Formula & Space group & System & Method & Remark & Result & observed \\
\hline
Zn2SeTe & P3m1 & - & DFT-PBE & - & lowest optical phonon at the zone centre (negative if imaginary) 44.34 cm⁻¹ & - \\
MoNiSi4 & R-3m, #166 & - & DFT-PBEsol & - & formation energy -0.24 eV/atom & - \\
KLiTa2O6 & R3 & at 3 GPa & DFT-PBEsol & doubtful & hole mass (harmonic mean over directions) 2.263 m_e & - \\
LaGdO2Se & P3m1, #156 & on the lattice of LaGdO2S & hybrid DFT (HSE06) & - & largest spin moment on one atom 6.853 μB & - \\
ordered Ta0.5Nb0.5C & P-6m2, #187 & - & TPSS & - & density of states within about 0.2 eV of the Fermi level 0.864 states/eV per atom & - \\
Sc3V2Si3 & P6_3/mcm, #193 & - & DFT-PBE & - & lattice constant a 7.649 Å; lattice constant c 5.181 Å & - \\
Ta2O5 & Pmmn, #59 & +1% biaxial strain in the (100) plane & DFT-PBE & - & electron effective mass 0.49 m_e & - \\
GaInAl2N4 & P4/mmm & at 8 GPa & PBE+D3 & - & electron effective mass 0.27 m_e & - \\
Ga6SbPS4 & C2/m & - & PBE+D3(BJ) & doubtful: it includes the strain energy of another functional's geometry & formation energy -0.41 eV/atom & - \\
CdZnS2 & P-4m2 & -4.5% biaxial strain in the (001) plane, other dimensions held & DFT-PBEsol & - & theoretical smallest direct gap 1.405 eV & - \\
ordered In0.8Al0.2P0.8As0.2 & Cm, #8 & - & PBEsol+D3 & - & volume 24.8 Å³/atom & - \\
double perovskite LiSr2ReO6 & Fm-3m, #225 & +1% uniaxial strain along [111] & DFT (r2SCAN) & - & theoretical band gap 2.12 eV & - \\
α-Ta2C & - & -1% biaxial strain in the (0001) plane & WC & - & density of states within about 0.2 eV of the Fermi level 0.228 states/eV per atom & - \\
ordered Sn0.25Si0.25Ge0.5 & P-4m2, #115 & - & MACE-MPA-0 (machine-learned potential) & - & formation energy 0.07 eV/atom & - \\
ErAgOS & I-4m2, #119 & - & DFT-PBE & - & lattice constant a 5.178 Å; lattice constant c 10.75 Å; density 7.446 g/cm³; mean distance to the nearest neighbour 2.478 Å & - \\
L10 MnGa & P4/mmm, #123 & at 3 GPa & DFT (r2SCAN) & - & lowest optical phonon at the zone centre (negative if imaginary) 193.5 cm⁻¹ & - \\
TaNbW2Se8 & P-6m2 & -1% uniaxial strain along [11-20] & PBE+D3(BJ) & - & density of states within about 0.4 eV of the Fermi level 0.378 states/eV per atom; energy relative to the unstrained cell 1.146 meV/atom; uniaxial stress, positive in tension -1.679 GPa & - \\
TiSi2N4 & Cc, #9 & - & DFT-PBEsol & doubtful: it includes the strain energy of another functional's geometry & formation energy -1.15 eV/atom & - \\
AlB2 & P6/mmm, #191 & - & PET-OMAD-S (machine-learned potential) & - & shear modulus (Hill average) 104.8 GPa; Young's modulus (Hill average) 264.6 GPa; elastic constant C11 564.4 GPa; elastic constant C12 97.27 GPa; elastic constant C13 -0.44 GPa; elastic constant C33 394.0 GPa & Young's modulus 412 GPa \\
Ta3Nb4VN8 & Cm, #8 & -1.2% biaxial strain in the (001) plane & DFT (r2SCAN) & - & volume 10.4 Å³/atom & - \\
ordered In0.5Al0.5Sb & P3m1, #156 & +1% uniaxial strain along [11-20] & DFT (r2SCAN) & - & lowest optical phonon at the zone centre (negative if imaginary) 39.79 cm⁻¹ & - \\
ordered Sn0.25Si0.75O2 & Immm, #71 & - & DFT-PBE & - & hole mass (harmonic mean over directions) 1.397 m_e; shear modulus (Hill average) 141.8 GPa; Young's modulus (Hill average) 353.6 GPa; Poisson's ratio (Hill average) 0.246; longitudinal speed of sound in a polycrystal 9.186 km/s & - \\
Li2HfO3 & C2/m, #12 & +1% biaxial strain in the (001) plane & DFT (LDA) & - & lattice constant a 9.435 Å; lattice constant b 4.165 Å; lattice constant c 3.139 Å; density 6.473 g/cm³; mean distance to the nearest neighbour 1.963 Å; shortest distance from O to its first shell of neighbours 1.908 Å & unstrained Li2HfO3 (Cc): density 6.54 g/cm³ (directly measured, not X-ray density) \\
trigonal kalsilite (KAlSiO4) & - & -1% biaxial strain in the (0001) plane & DFT-PBEsol & - & volume 14.2 Å³/atom & unstrained KAlSiO4 (P31c): volume 14.32 Å³/atom (diffraction) \\